Computed values

Task: estimate the BLYP result for A15 Cr3Ga in Pm-3n.
Answer: spin magnetic moment of Cr 0.00 μB

Q: What does revPBE give for cubic spinel Cr<sub>2</sub>CdO<sub>4</sub>?
A: The spin magnetic moment of Cr is 2.42 μB.

Q: What does revPBE+D3 give for Cr<sub>2</sub>Ca<sub>3</sub>Si<sub>3</sub>O<sub>12</sub> in Ia-3d?
A: The spin magnetic moment of Cr is 2.40 μB.

Q: What does LAK give for eskolaite (Cr<sub>2</sub>O<sub>3</sub>)?
A: The spin magnetic moment of Cr is 2.41 μB.
As measured, it has an ordered moment of 2.76 μB (corundum, for Cr, extrapolated to 0 K).

Task: estimate the LAK result for spinel Cr<sub>2</sub>ZnO<sub>4</sub>.
Answer: spin magnetic moment of Cr 2.45 μB

Q: What does r2SCAN with its own U and V give for CrCl3 in C2/m (on the r2SCAN+U+rVV10 structure)?
A: The spin magnetic moment of Cr is 2.86 μB.
Experiment gives CrCl3 (R-3) an ordered moment of 2.86 μB (single crystal, for Cr, 5.5 K, single-crystal neutron diffraction).

Task: estimate the r2SCAN result for Cr5Ge3 in I4/mcm.
Answer: spin magnetic moment of Cr 3.04 μB

Task: estimate the AM05 result for CrF<sub>3</sub> in R-3c.
Answer: spin magnetic moment of Cr 2.30 μB
In experiments on CrF3 (R-3c), the ordered moment is 3 μB (rhombohedral VF3 type, for Cr, neutron diffraction).

Task: estimate the r2SCAN0 result for hexagonal CrH in P6<sub>3</sub>/mmc.
Answer: spin magnetic moment of Cr 3.24 μB

Q: What does vdW-DF2 give for rock-salt CrN?
A: The spin magnetic moment of Cr is 2.20 μB.
Experiment gives it an ordered moment of 2.4 μB (for Cr, in the orthorhombic phase below the Néel point, by neutron diffraction).

Task: estimate the r2SCAN+rVV10 result for Cr<sub>2</sub>SiO<sub>4</sub> in Fddd.
Answer: spin magnetic moment of Cr 2.87 μB

Task: estimate the revPBE+D3 result for Cr3Ir in Pm-3n.
Answer: spin magnetic moment of Cr 0.88 μB

Q: What does r2SCAN0 give for CrNaSi<sub>2</sub>O<sub>6</sub> in C2/c?
A: The spin magnetic moment of Cr is 2.44 μB.
Experimentally, it has an ordered moment of 2.3 μB (for Cr).

Task: estimate the HSE06 result for spinel Cr<sub>2</sub>ZnSe<sub>4</sub>.
Answer: spin magnetic moment of Cr 3.00 μB
Measurements on it find an ordered moment of 3.04 μB (for Cr, 1.5 K, powder neutron diffraction).

Task: estimate the r2SCAN+D3 result for CrLiGe<sub>2</sub>O<sub>6</sub> pyroxene.
Answer: spin magnetic moment of Cr 2.35 μB
Experimentally, it has an ordered moment of 2.33 μB (monoclinic pyroxene, low-temperature, powder, for Cr, neutron diffraction).

Task: estimate the HSE06 result for Cr<sub>7</sub>C<sub>3</sub> in Pnma.
Answer: spin magnetic moment of Cr 2.94 μB

Task: estimate the SCAN result for CrP<sub>4</sub> in C2/c.
Answer: spin magnetic moment of Cr 1.96 μB

Q: What does vdW-DF2 give for Cr<sub>3</sub>B<sub>4</sub> in Immm?
A: The spin magnetic moment of Cr is 0.00 μB.

Q: What does r2SCAN+D4 give for CrCl<sub>2</sub> in Pnnm?
A: The spin magnetic moment of Cr is 3.40 μB.
Measurements on it find an ordered moment of 3.86 μB (distorted rutile, for Cr).

Q: What does HSE06 give for CrSc<sub>3</sub>O<sub>6</sub> in R-3?
A: The spin magnetic moment of Cr is 2.47 μB.

Task: estimate the B3LYP result for GaCr<sub>2</sub>C in P6<sub>3</sub>/mmc.
Answer: spin magnetic moment of Cr 2.19 μB

Task: estimate the AM05 result for 1T-CrTe<sub>2</sub> in P-3m1.
Answer: spin magnetic moment of Cr 2.55 μB

Q: What does r2SCAN+rVV10 give for CrSb2 in Pnnm?
A: The spin magnetic moment of Cr is 3.04 μB.
As measured, CrSb2 (Pnnm) has an ordered moment of 1.94 μB (marcasite, for Cr, neutron diffraction).

Task: estimate the LAK result for rhombohedral CrBr<sub>3</sub>.
Answer: spin magnetic moment of Cr 2.88 μB
As measured, it has an ordered moment of 2.74 μB (rhombohedral layered, for Cr, 6 K, neutron powder diffraction).

Task: estimate the PBE+D3 result for orthorhombic CrB.
Answer: spin magnetic moment of Cr 0.00 μB

Task: estimate the B3LYP result for alpha-Cr.
Answer: spin magnetic moment of Cr 3.09 μB
In experiments on it, the ordered moment is 0.4 μB (bcc, for Cr, approximate value).

Task: estimate the r2SCAN+D3 result for orthorhombic CrAs.
Answer: spin magnetic moment of Cr 2.79 μB and spin magnetic moment of As 0.00 μB
When it is measured, the ordered moment is 1.7 μB (MnP type, for Cr, double-helical magnetic order).

Task: estimate the LDA result for YCrO4 in I41/amd.
Answer: spin magnetic moment of Cr 0.67 μB

Task: estimate the PBEsol result for Sr3Cr2O8 in R-3m.
Answer: spin magnetic moment of Cr 0.71 μB

Q: What does HSE06 give for Cr5Si3 in I4/mcm?
A: The spin magnetic moment of Cr is 3.22 μB and the spin magnetic moment of Si is 0.00 μB.

Task: estimate the LAK result for Cr<sub>2</sub>GeC MAX phase.
Answer: spin magnetic moment of Cr 2.17 μB

Q: What does MS2 give for A15 Cr<sub>3</sub>Si?
A: The spin magnetic moment of Cr is 0.00 μB.